hexagonal AlB7P8 in P-6m2, hexagonal, at 6 GPa; PBE+D3(BJ); mean atomic volume: 14.1 A^3/atom
cubic PbCsBr3 in Pm-3m, cubic, -2% isotropic strain within the (111) plane; PET-OMat-S (machine-learned potential); mean atomic volume: 42.7 A^3/atom [experiment: unstrained PbCsBr3 (Pm-3m): volume 40.45 Å³/atom (diffraction)]
tetragonal TiHfPb2O6 in P4mm, tetragonal; SevenNet-0 (machine-learned potential); mean atomic volume: 13.9 A^3/atom
tetragonal Zr2BiKO6 in P4/mmm, tetragonal; MACE-MPA-0+D3(BJ) (machine-learned potential); mean atomic volume: 14.4 A^3/atom
hexagonal Co6Ta7B8 in P6/m, hexagonal; DFT (PBE); mean atomic volume: 10.7 A^3/atom
ReMoO6 in P4/mnc; DFT-LDA; mean atomic volume: 13.1 A^3/atom
4H-Si in P63/mmc; r2SCAN meta-GGA; mean atomic volume: 20.1 A^3/atom [experiment: Si (Fd-3m): volume 20.02 Å³/atom (diffraction)]
monoclinic Al2GaInSb4 in Pm, monoclinic; MACE-MPA-0 (machine-learned potential); mean atomic volume: 31.4 A^3/atom
monoclinic Bi3SbTe6 in Pm, monoclinic, +3% isotropic strain within the (001) plane; SevenNet-0+D3(BJ) (machine-learned potential); mean atomic volume: 33.7 A^3/atom
orthorhombic In5P2Sb3 in Imm2, orthorhombic, uniaxial [010] strain of +2%; r2SCAN meta-GGA; mean atomic volume: 31.4 A^3/atom
SnGeTe2 in P4/mmm; DFT-LDA; mean atomic volume: 27.6 A^3/atom
Ga4PAs3 in Amm2, -3% biaxial strain in the (001) plane; DFT (PBEsol); mean atomic volume: 21.2 A^3/atom
hexagonal ZnK6S4 in P6_3mc, hexagonal; r2SCAN meta-GGA; mean atomic volume: 28.8 A^3/atom
hexagonal InBN2 in P-6m2, hexagonal; DFT-LDA; mean atomic volume: 14.0 A^3/atom
rhombohedral CoRuSi4 in R-3m, rhombohedral, at 10 GPa; DFT (PBEsol); mean atomic volume: 13.0 A^3/atom
orthorhombic Mo4V in Fmmm, orthorhombic, uniaxial [100] strain of -4.5%; DFT (PBE); mean atomic volume: 15.0 A^3/atom
hexagonal AlGaIn2Se6 in P-6m2, hexagonal; DFT-LDA; mean atomic volume: 23.9 A^3/atom
w-BN in P6_3mc, hexagonal; PBE+D3; mean atomic volume: 5.9 A^3/atom [experiment: BN (F-43m): volume 5.91 Å³/atom (diffraction)]
orthorhombic NiCoGeSi in Pmc2_1, orthorhombic, -2.25% isotropic strain within the (100) plane; DFT (PBE); mean atomic volume: 12.6 A^3/atom
trigonal AlY2InN4 in P3m1, trigonal, +1% isotropic strain within the (0001) plane; DFT (PBEsol); mean atomic volume: 15.5 A^3/atom
monoclinic AgLiCO3 in Pm, monoclinic; MACE-MPA-0 (machine-learned potential); mean atomic volume: 12.8 A^3/atom
monoclinic AlGaIn2P4 in Pm, monoclinic; optB88-vdW; mean atomic volume: 23.6 A^3/atom
rhombohedral SnHfZn2O6 in R3, rhombohedral, -0.8% isotropic strain within the (11-20) plane; DFT (PBE); mean atomic volume: 11.8 A^3/atom
tetragonal In2Zr3Sr3N2 in P-4m2, tetragonal, -1.2% isotropic strain within the (001) plane; DFT (PBEsol); mean atomic volume: 21.4 A^3/atom
Zr3TiO8 in Amm2, -1% uniaxial strain along [100]; SevenNet-l3i5 (machine-learned potential); mean atomic volume: 11.4 A^3/atom
CuBr2 in C2/m, +1.6% biaxial strain in the (001) plane; GFN1-xTB (tight binding) (remark: doubtful: it relaxed to a cell whose proportions differ from the given one's by over 8%); mean atomic volume: 24.5 A^3/atom [experiment: unstrained CuBr2 (C2/m): volume 25.58 Å³/atom (293 K, diffraction)]
B2 RuAl in Pm-3m; DFT (PBE); mean atomic volume: 13.6 A^3/atom [experiment: volume 13.39 Å³/atom (diffraction)]
In3AlN4 in Pm, +2% uniaxial strain along [100]; GFN1-xTB (tight binding); mean atomic volume: 16.2 A^3/atom
rhombohedral SnSi7 in R3m, rhombohedral; DFT (PBEsol); mean atomic volume: 21.6 A^3/atom
BaSrTi2O6 in P4/mmm; rigid-ion Morse (force field); mean atomic volume: 12.4 A^3/atom
tetragonal Ni2HfSi2 in I4/mmm, tetragonal, at 9 GPa; DFT (PBE); mean atomic volume: 13.0 A^3/atom
trigonal TaSiC2 in P3m1, trigonal; MACE-MPA-0 (machine-learned potential); mean atomic volume: 12.6 A^3/atom